Calculated properties

Cd2SnHgS2Te2 in Cm | PET-OMat-S (machine-learned potential) | shear modulus (Hill average): 6.27 GPa | Young's modulus (Hill average): 17.55 GPa | highest zone-centre vibration of the computed cell: 249.1 cm⁻¹ | Poisson's ratio (Hill average): 0.398 | longitudinal speed of sound in a polycrystal: 2.605 km/s | transverse speed of sound in a polycrystal: 1.072 km/s
SnAsSe in Pnna, No. 52 | rVV10 | hole mass (harmonic mean over directions): 0.534 m_e | shear modulus (Hill average): 11.62 GPa | Young's modulus (Hill average): 30.26 GPa | highest zone-centre vibration of the computed cell: 237.2 cm⁻¹ | Poisson's ratio (Hill average): 0.302
InAlBi$_2$ in I$\bar{4}$2d, No. 122 | r2SCAN | density: 6.598 g/cm³ | mean distance to the nearest neighbour: 2.802 Å | lattice constant a: 6.561 Å | lattice constant c: 13.09 Å | mean distance from the Al site to its 4 nearest neighbours: 2.762 Å
RuNi$_7$ in Fm$\bar{3}$m, No. 225 | r2SCAN | density: 9.570 g/cm³ | mean distance to the nearest neighbour: 2.504 Å | lattice constant a: 7.083 Å | mean distance from the Ru site to its 12 nearest neighbours: 2.504 Å
InAl$_3$PSb$_3$ in R3m, No. 160, -3% uniaxial strain along [11-20] | PBEsol (remark: without LO-TO splitting) | highest zone-center phonon frequency: 419 cm-1
Li$_3$YP$_2$ in P$\bar{3}$m1, No. 164 | MS2 | formation energy: -1.1 eV/atom
In$_2$PAs in P3m1, No. 156, +2.4% biaxial strain in the (0001) plane | OFR2 | calculated band gap: 0.2 eV
CdHgSSe in P3m1, No. 156 | HISS | volume: 27 Å³/atom
MgZn$_4$ in I4/m, No. 87, on the lattice of MgAl4 | r2SCAN+D4 | density of states within about 0.2 eV of the Fermi level: 0.335 states/eV per atom
Ti$_2$VGe$_2$Si$_4$ in C222, No. 21 | PBEsol | bulk modulus: 154 GPa
BaScAgSe$_3$ in Cmcm, No. 63, on the lattice of BaYAgSe3 | PBEsol (remark: without LO-TO splitting) | highest zone-center phonon frequency: 212 cm-1
LaH$_2$I in R$\bar{3}$m, No. 166, +3% shear strain between [11-20] and [1-100] | HISS | calculated smallest direct gap: 3.739 eV
barium germanate in P2$_1$2$_1$2$_1$, No. 19 | r2SCAN | volume: 17 Å³/atom
Cs2MoF5 in P4/mmm, +0.75% biaxial strain in the (001) plane | PBEsol (remark: not the ground state; without LO-TO splitting) | highest zone-center phonon frequency: 499 cm-1
Ca$_5$MgS$_6$ in C2/m, No. 12 | r2SCAN+D3(BJ)-ATM (remark: doubtful) | mean electron effective mass: 0.43 m_e
Al3BP4 in P-4m2 | MACE-MPA-0 (machine-learned potential) | formation energy: -0.4 eV/atom
8H-silicon carbide in P6$_3$mc, No. 186, at 2.5 GPa | r2SCAN | lattice constant a: 3.067 Å | lattice constant c: 20.06 Å | density: 3.259 g/cm³ | mean distance to the nearest neighbour: 1.878 Å | shortest distance from Si to its first shell of neighbours: 1.877 Å | longest distance from Si to its first shell of neighbours: 1.886 Å; vs measured: SiC (4-layer polytype, P63mc) at ambient pressure: density = 3.2 g/cm³ (ceramic, sintered, mixed 4H/6H, powder with 1.69 wt% O); SiC (8H, P63mc) at ambient pressure: a = 3.079, c = 20.147 Å
SrCa$_2$In$_3$Bi$_6$ in C2/m, No. 12 | r2SCAN | calculated band gap: 0.0 eV
RuB in P63/mmc | r2SCAN+SOC | volume: 10 Å³/atom
WAlO$_4$ in C2/m, No. 12, +1% biaxial strain in the (010) plane | WC | calculated smallest direct gap: 1.107 eV
CsRbHfBr$_6$ in I$\bar{4}$, No. 82 | TM (remark: doubtful) | hole mass (harmonic mean over directions): 1.170 m_e | energy of mixing from Rb2HfBr6 and Cs2HfBr6 in the I4/m structure: 1.319 meV/atom
CuAuSn in I4/mmm, No. 139, +1.5% uniaxial strain along [110] | PBEsol | volume: 18 Å³/atom
MgZrFe$_4$ in F$\bar{4}$3m, No. 216 | PBEsol | lowest optical phonon at the zone centre (negative if imaginary): 187.2 cm⁻¹
h-boron nitride in P6$_3$/mmc, No. 194, +3% shear strain between [0001] and [1-100] | rVV10 | energy relative to the unstrained cell: 0.125 meV/atom | shear stress: 0.144 GPa
CuAl in Pm$\bar{3}$m, No. 221, +0.8% biaxial strain in the (001) plane | HSE06 | volume: 13 Å³/atom; vs measured: unstrained CuAl (C2/m): volume = 14.03 Å³/atom (diffraction)
ZnHg$_5$Se$_4$Te$_2$ in P3m1, No. 156 | PBEsol | elastic constant C44: 12.64 GPa | Poisson's ratio (Hill average): 0.366 | longitudinal speed of sound in a polycrystal: 2.950 km/s | transverse speed of sound in a polycrystal: 1.356 km/s | elastic Debye temperature: 147.0 K
LaLuO3 in R-3 | optPBE-vdW | volume: 16 Å³/atom
ReRu$_2$ in P6$_3$/mmc, No. 194 | r2SCAN | resistivity from phonons at 300 K (in the basal plane): 8.879 μΩ cm | resistivity from phonons at 300 K (along c): 9.744 μΩ cm | electron-phonon coupling constant λ: 0.441 | electrons' mean free path at 300 K: 8.606 nm
BaSrCuGe in R3m | r2SCAN | density of states within about 0.2 eV of the Fermi level: 0.671 states/eV per atom | mean Fermi velocity: 3.128 10⁵ m/s | Drude plasma energy (mean over directions): 2.483 eV | Drude plasma energy (in the basal plane): 2.918 eV | Drude plasma energy (along c): 1.208 eV | resistivity times mean free path, ρλ (mean over directions): 29.68 10⁻¹⁶ Ω m²
Rb$_2$HfIBr$_5$ in I4mm, No. 107, +0.75% shear strain between [110] and [001] | PBEsol | mean electronic relative permittivity: 3.668 | long-wavelength refractive index (mean over directions): 1.915
TiTaWAl in P4mm, No. 99 | HSE12s+SOC | volume: 16 Å³/atom
RbNaMg$_2$P$_2$ in P4mm, No. 99 | AFQMC | cohesive energy: 2.744 eV/atom